DFT results

r²SCAN gives Cr2Se3 (P-31c) (+2% biaxial strain in the (0001) plane) a N(E) within ~0.4 eV of EF of 0.159 states/eV per atom, a degree of spin polarisation around EF of 87.22 %, a largest single-site spin moment (m_max) of 3.242 Bohr magnetons, an energy relative to the unstrained structure of 6.346 meV per atom and an average in-plane stress (σxx + σyy)/2 (tensile > 0) of 2.483 GPa. Experiment gives unstrained Cr2Se3 (R-3) an ordered moment of 2.6 μB (for Cr, 6.5 K, quoted from the magnetic structure study of Adachi et al.). HSE06 predicts that SnRhTe (P2_1/c, monoclinic) (ε_biax = +1.5% in the (010) plane) has a computed band gap Eg of 0.6 eV. r²SCAN gives Rb2GeBr2I2 (I4/mmm, tetragonal) (ε_biax = -1% in the (001) plane) a conduction-band effective mass of 0.18 m_e. OFR2 gives SnBa2Sb2 (Immm, orthorhombic) (remark: doubtful: it includes the strain energy of another functional's geometry) a formation enthalpy of -0.9 eV/atom.